DFT results

H8NC3Cl (P21/c), +1.2% uniaxial strain along [010] by r2SCAN => cell parameter a 5.240 Å, cell parameter along the b axis 15.15 Å, unit cell dimension c 7.497 Å, mass density 1.252 g/cm^3, mean NN distance 1.157 Å, shortest H–neighbor distance in the first coordination shell 1.039 Å; vs lab value: H8NC3Cl (P21/c): a = 5.255 Å (single crystal, 293 K, single-crystal X-ray diffraction, on the paper's own axes)
In2Ge2O7 (C2/m), at a pressure of 9 GPa by r2SCAN => cell parameter a 6.625 Å, cell parameter along the b axis 8.545 Å, unit cell dimension c 4.871 Å, mass density 5.977 g/cm^3, mean NN distance 1.797 Å, mean In-site bond distance (CN = 6) 2.142 Å; vs lab value: In2Ge2O7 (C2/m): a = 6.647, b = 8.773, c = 4.918 Å (300 K, X-ray diffraction, on the paper's own axes)
Cu3AgRu2 (Amm2), -1.5% [001] uniaxial strain by r2SCAN => cell parameter a 4.486 Å, cell parameter along the b axis 2.515 Å, unit cell dimension c 14.16 Å, mass density 10.41 g/cm^3, mean NN distance 2.515 Å, shortest Cu–neighbor distance in the first coordination shell 2.515 Å
AuScHg (P-62m) by r2SCAN => cell parameter a 7.766 Å, unit cell dimension c 3.460 Å, mass density 12.20 g/cm^3, mean NN distance 2.851 Å, minimum distance from Au to any other atom 2.798 Å
Al2TiSr3O9 (P-3m1), +3% [0001] uniaxial strain by r2SCAN => cell parameter a 5.386 Å, unit cell dimension c 6.851 Å, mass density 4.908 g/cm^3, mean NN distance 2.072 Å, shortest Sr–neighbor distance in the first coordination shell 2.693 Å, longest Sr–neighbour distance in the first coordination sphere 2.790 Å
W2B3 (Imm2), under biaxial strain of +0.5% in the (100) plane by r2SCAN => cell parameter a 3.029 Å, cell parameter along the b axis 3.100 Å, unit cell dimension c 10.43 Å, mass density 13.57 g/cm^3, mean NN distance 1.990 Å, shortest W–neighbor distance in the first coordination shell 2.258 Å
Zn2CuSr2Sb3 (P6_3/mmc), at a pressure of 1.5 GPa by r2SCAN => cell parameter a 4.485 Å, unit cell dimension c 23.98 Å, mass density 5.842 g/cm^3, mean NN distance 2.818 Å, shortest Zn–neighbor distance in the first coordination shell 2.689 Å, longest Zn–neighbour distance in the first coordination sphere 2.767 Å
CrLaCl2F4 (I4/mmm), nonmagnetic calculation by r2SCAN => cell parameter a 5.941 Å, unit cell dimension c 10.24 Å, mass density 3.104 g/cm^3, mean NN distance 2.046 Å
Pd2Ni (C2/m), at a pressure of 16 GPa by r2SCAN => cell parameter a 8.838 Å, cell parameter along the b axis 2.677 Å, unit cell dimension c 7.067 Å, mass density 11.80 g/cm^3, mean NN distance 2.488 Å, average distance from the Pd site to the atoms in its nearest-neighbour shell 2.674 Å
SiBr4 (I-43m), at 0.5 GPa by HSE06+D3 => cell parameter a 7.279 Å, mass density 2.994 g/cm^3, mean NN distance 2.185 Å, shortest Si–neighbor distance in the first coordination shell 2.185 Å, longest Si–neighbour distance in the first coordination sphere 2.185 Å; vs lab value: SiBr4 (phase not stated) at ambient pressure: density = 3.292 g/cm³ (194 K, solid)
NiGaSi2O6 (R3), R3 order with 100% unlike pairs by r2SCAN => cell parameter a 4.848 Å, unit cell dimension c 12.62 Å, mass density 5.443 g/cm^3, mean NN distance 1.813 Å
VNiO4 (P2/c), at a pressure of 3 GPa by r2SCAN => cell parameter a 4.285 Å, cell parameter along the b axis 5.349 Å, unit cell dimension c 4.776 Å, mass density 5.267 g/cm^3, mean NN distance 1.821 Å, shortest O–neighbor distance in the first coordination shell 1.777 Å
Mg4CaSrO6 (C2/m), under biaxial strain of +0.5% in the (001) plane by HSE06 => cell parameter a 5.290 Å, cell parameter along the b axis 10.55 Å, unit cell dimension c 5.249 Å, mass density 3.733 g/cm^3, mean NN distance 2.107 Å, shortest Ca–neighbor distance in the first coordination shell 2.625 Å
SbAlCl6 (C2/m), under biaxial strain of +1% in the (010) plane by HSE06+D3 => cell parameter a 14.77 Å, cell parameter along the b axis 11.47 Å, unit cell dimension c 6.560 Å, mass density 2.306 g/cm^3, mean NN distance 2.206 Å, shortest Sb–neighbor distance in the first coordination shell 2.317 Å
Ga4Si2TeSe (I-4), at a pressure of 4 GPa by HSE06 => cell parameter a 5.691 Å, unit cell dimension c 11.45 Å, mass density 4.852 g/cm^3, mean NN distance 2.412 Å, shortest Si–neighbor distance in the first coordination shell 2.349 Å, longest Si–neighbour distance in the first coordination sphere 2.368 Å
β-acetonitrile (C2H3N) (Cmc21), at 1 GPa by HSE06+D3 => cell parameter a 5.807 Å, cell parameter along the b axis 5.088 Å, unit cell dimension c 7.548 Å, mass density 1.223 g/cm^3, mean NN distance 1.111 Å, shortest N–neighbor distance in the first coordination shell 1.154 Å; vs lab value: C2H3N (Cmc21): a = 6.187, b = 5.282, c = 7.887 Å (206 K, diffraction, on the paper's own axes)
MnCd4S4Se (I-4), nonmagnetic calculation by r2SCAN => cell parameter a 9.184 Å, unit cell dimension c 5.774 Å, mass density 4.854 g/cm^3, mean NN distance 2.396 Å
Ga5In3Se5S3 (P3m1) by HSE06+D3 => cell parameter a 3.796 Å, unit cell dimension c 32.89 Å, mass density 4.792 g/cm^3, mean NN distance 2.478 Å, shortest S–neighbor distance in the first coordination shell 2.393 Å, longest S–neighbour distance in the first coordination sphere 2.497 Å
BaIrRhP2 (I-4m2) by PBEsol => cell parameter a 3.919 Å, unit cell dimension c 12.55 Å, mass density 8.516 g/cm^3, mean NN distance 2.543 Å
Zn4NiZr5 (P4/mmm), under biaxial strain of +0.8% in the (001) plane by r2SCAN => cell parameter a 3.320 Å, unit cell dimension c 16.34 Å, mass density 7.156 g/cm^3, mean NN distance 2.850 Å, shortest Ni–neighbor distance in the first coordination shell 2.798 Å, longest Ni–neighbour distance in the first coordination sphere 2.798 Å
Be2Si2PAs3 (C2) by HSE06 => cell parameter a 11.74 Å, cell parameter along the b axis 5.268 Å, unit cell dimension c 5.262 Å, mass density 3.762 g/cm^3, mean NN distance 2.225 Å, conventional unit-cell parameter β 116.5 °
MgZnPt6 (Fm-3m) by r2SCAN => cell parameter a 7.823 Å, mass density 17.48 g/cm^3, mean NN distance 2.766 Å, shortest Mg–neighbor distance in the first coordination shell 2.766 Å, longest Mg–neighbour distance in the first coordination sphere 2.766 Å
Pd3Ba2O5 (Cmmm) by r2SCAN => cell parameter a 4.083 Å, cell parameter along the b axis 20.66 Å, unit cell dimension c 3.795 Å, mass density 6.991 g/cm^3, mean NN distance 2.177 Å, shortest O–neighbor distance in the first coordination shell 2.017 Å
Ga2SeTe2 (Imm2), +2.25% uniaxial strain along [100] by HSE06 => cell parameter a 4.241 Å, cell parameter along the b axis 12.21 Å, unit cell dimension c 5.938 Å, mass density 5.115 g/cm^3, mean NN distance 2.473 Å, shortest Te–neighbor distance in the first coordination shell 2.647 Å
Mg2Sr3P4 (C2/m), under biaxial strain of -1% in the (100) plane by r2SCAN => cell parameter a 16.06 Å, cell parameter along the b axis 4.293 Å, unit cell dimension c 6.779 Å, mass density 3.327 g/cm^3, mean NN distance 2.654 Å, shortest Sr–neighbor distance in the first coordination shell 3.058 Å
SnZn2GeAsSb3 (P1), at a pressure of 1.5 GPa by PBEsol => cell parameter a 6.019 Å, cell parameter along the b axis 6.032 Å, unit cell dimension c 7.354 Å, mass density 5.794 g/cm^3, mean NN distance 2.515 Å, shortest Sb–neighbor distance in the first coordination shell 2.579 Å
AgCuB2Se4 (I-4) by HSE06 => cell parameter a 5.541 Å, unit cell dimension c 9.414 Å, mass density 5.848 g/cm^3, mean NN distance 2.190 Å, shortest Cu–neighbor distance in the first coordination shell 2.478 Å, longest Cu–neighbour distance in the first coordination sphere 2.478 Å
Ti2Zr3Si3 (Cmcm) by r2SCAN => cell parameter a 3.792 Å, cell parameter along the b axis 11.30 Å, unit cell dimension c 13.39 Å, mass density 5.253 g/cm^3, mean NN distance 2.601 Å, shortest Zr–neighbor distance in the first coordination shell 2.792 Å
CSe2 (Cmce), at a pressure of 0.5 GPa by r2SCAN+D3(BJ) => cell parameter a 6.461 Å, cell parameter along the b axis 5.732 Å, unit cell dimension c 8.827 Å, mass density 3.453 g/cm^3, mean NN distance 1.692 Å, average distance from the Se site to the atoms in its nearest-neighbour shell 1.692 Å
Zn4IrMn (C2/m), +0.5% [100] uniaxial strain by r2SCAN => cell parameter a 9.065 Å, cell parameter along the b axis 4.231 Å, unit cell dimension c 5.342 Å, mass density 10.24 g/cm^3, mean NN distance 2.498 Å, shortest Mn–neighbor distance in the first coordination shell 2.671 Å
In3GaAl3P7 (R3m), -1% biaxial strain in the (0001) plane by HSE06 => cell parameter a 3.954 Å, unit cell dimension c 69.03 Å, mass density 3.794 g/cm^3, mean NN distance 2.402 Å, shortest P–neighbor distance in the first coordination shell 2.354 Å, longest P–neighbour distance in the first coordination sphere 2.551 Å
stannite-type ZnCu2GeTe4, under biaxial strain of +0.5% in the (110) plane by r2SCAN => cell parameter a 6.030 Å, unit cell dimension c 12.04 Å, mass density 5.881 g/cm^3, mean NN distance 2.584 Å, shortest Te–neighbor distance in the first coordination shell 2.558 Å, longest Te–neighbour distance in the first coordination sphere 2.676 Å; vs lab value: unstrained ZnCu2GeTe4 (I-42m): a = 5.954 Å (reported as stannite, Cu/Zn disorder likely, X-ray diffraction); unstrained ZnCu2GeTe4 (stannite, I-42m): density = 6.067 g/cm³ (300 K, X-ray)